DFT results

With LDA, we obtain for YCuSe2 in No. 14 (+3% biaxial strain in the (100) plane) a CBM effective mass of 0.17 m_e.

With LDA, we obtain for PbFe2SnO6 in No. 123 an E_form of -1.45 eV atom⁻¹.

With SevenNet-l3i5 (machine-learned potential), we obtain for In4PAs3 in No. 65 an atomic volume of 23.2 A^3/atom.

Calculations on alpha-GaF3 with r2SCAN yield an elastic stiffness constant C33 of 154.0 GPa, an elastic stiffness constant C44 of 76.28 GPa, a VRH Poisson's ratio of 0.108, a polycrystalline P-wave velocity of 5.108 km/s, a transverse elastic wave velocity in the polycrystal of 3.385 km/s and a Debye temperature from elastic wave velocities of 488.1 K.

With PBE+D3(BJ), we obtain for Re4Se5Te3 in No. 156 (on the lattice of W4Se5Te3) (remark: doubtful) a total magnetic moment per atom of 0.07 μB per atom.

Calculations on ZrSi5N8 in No. 82 with PET-OMAD-S (machine-learned potential) yield a lowest optical phonon frequency at Γ (imaginary shown as negative) of 69.83 cm^-1.

Calculations on Au2AgIn in No. 38 with r2SCAN+rVV10 (remark: doubtful: it includes the strain energy of another functional's geometry) yield an E_form of -0.14 eV atom⁻¹.

Calculations on Al2PAs in No. 160 (+0.5% uniaxial strain along [0001]) with PBEsol (remark: without LO-TO splitting) yield a highest phonon wavenumber at q = 0 (without LO–TO splitting) of 414 cm^-1.

With PBE, we obtain for ScInO3 in No. 161 (-4.5% biaxial strain in the (0001) plane, other dimensions held) a lowest optical phonon frequency at Γ (imaginary shown as negative) of 145.0 cm^-1.

Calculations on MnPd6Ni5 in No. 123 with PBE yield a D_calc of 10.09 g cm⁻³, an average nearest-neighbor distance ⟨d_NN⟩ of 2.636 Å, a lattice constant a of 2.748 Å, a c lattice constant of 21.51 Å and a Pd-site bond length averaged over the 12 nearest neighbours of 2.679 Å.

Calculations on TiSiN2O in Cc with PBEsol yield a VRH shear modulus G of 44.35 GPa, a VRH-averaged elastic modulus E of 117.1 GPa, a VRH Poisson's ratio of 0.320, a polycrystalline P-wave velocity of 7.693 km/s and a transverse elastic wave velocity in the polycrystal of 3.961 km/s.

Calculations on Hf2NbMoN4 in No. 187 (-0.5% biaxial strain in the (0001) plane) with PET-OMAD-S (machine-learned potential) yield an energy relative to the unstrained structure of 0.788 meV atom⁻¹ and a mean biaxial stress (tension positive) of -2.392 GPa.

With r2SCAN, we obtain for CrB in No. 63 a longest center-to-vertex distance in the B coordination polyhedron of 1.770 Å.

With LDA, we obtain for HfZr2GeO8 in No. 38 a calculated minimum direct band gap of 2.573 eV.

With PBE, we obtain for Sc2Ga3Al3N8 in No. 6 (remark: doubtful: it includes the strain energy of another functional's geometry) an E_form of -1.06 eV atom⁻¹.

Calculations on IrCuAl6 in No. 187 (at 2.5 GPa) with PET-MAD-S 1.6 (machine-learned potential) yield an atomic volume of 15.0 A^3/atom.

With r2SCAN, we obtain for CoNiCu2 in No. 25 (+1.5% uniaxial strain along [001], other dimensions held) an electronic DOS in a window of about ±0.2 eV centered on the Fermi energy of 0.686 states/eV per atom, a mean magnitude of the group velocity on the Fermi surface of 3.643 10⁵ m/s, a degree of spin polarisation around E_F of -49.73 % and a largest atomic spin magnetic moment of 1.986 μB.

With PBE, we obtain for LiMg2Pt in No. 225 an atomic volume of 16.7 A^3/atom.

With PET-OMat-S (machine-learned potential), we obtain for RhCuAl4 in P4/mmm (at 10 GPa) an atomic volume of 15.4 A^3/atom.

Calculations on Ga2AlN2As in No. 156 (+3.6% uniaxial strain along [11-20], other dimensions held) with PBE yield an electronic DOS in a window of about ±0.2 eV centered on the Fermi energy of 0.119 states/eV per atom, an energy relative to the unstrained structure of 9.182 meV atom⁻¹ and a σ_uniaxial (tensile > 0) of 5.785 GPa.

With PET-OMat-S (machine-learned potential), we obtain for Ta3Co3Ge2Si in No. 174 an atomic volume of 14.0 A^3/atom.

With PBE, we obtain for Hf2ZrVN4 in No. 25 (on the lattice of Hf2ZrTiN4) a calculated E_gap of 0.00 eV.

With r2SCAN, we obtain for HfWMo2N4 in No. 12 (+2% biaxial strain in the (001) plane) a lattice constant a of 12.72 Å, a b of 2.982 Å, a c lattice constant of 4.975 Å, a D_calc of 11.76 g cm⁻³, an average nearest-neighbor distance ⟨d_NN⟩ of 2.204 Å and a shortest bond length from W to its first coordination sphere of 2.223 Å.

With PBE, we obtain for fcc Pd an atomic volume of 15.5 A^3/atom. Measurements on it find a volume of 14.71 Å³/atom (diffraction).

Calculations on In3B2AlSb6 in C222 with SevenNet-0 (machine-learned potential) (remark: doubtful: it relaxed to a cell whose proportions differ from the given one's by over 8%) yield a VRH shear modulus G of 10.63 GPa, a VRH-averaged elastic modulus E of 29.63 GPa, a VRH Poisson's ratio of 0.394, a H_V (empirical estimate) of 1.605 GPa, a polycrystalline P-wave velocity of 3.305 km/s and a transverse elastic wave velocity in the polycrystal of 1.383 km/s.

Calculations on CaPb2Sb2 in P-3m1 with PBEsol yield an atomic volume of 33.0 A^3/atom.

Calculations on NiAgAl2 in No. 166 with PBEsol yield an E_form of -0.25 eV atom⁻¹.

Calculations on BaAlSiH in No. 156 (+2% biaxial strain in the (10-10) plane) with PBE yield a calculated E_gap of 0.63 eV.

With HSEsol, we obtain for In2Al2As3P in No. 1 (remark: doubtful: it includes the strain energy of another functional's geometry) an energy relative to the Fmm2 ordering of 0.906 meV atom⁻¹.

With PBE+D4, we obtain for InGa3Se2S2 in No. 156 (-2.25% biaxial strain in the (0001) plane, other dimensions held) a calculated E_gap of 1.29 eV.

Calculations on Al2PSb in No. 115 with r2SCAN yield an E_form of -0.44 eV atom⁻¹.

With PBE, we obtain for tetragonal WSi2 in I4/mmm an electronic DOS in a window of about ±0.2 eV centered on the Fermi energy of 0.095 states/eV per atom.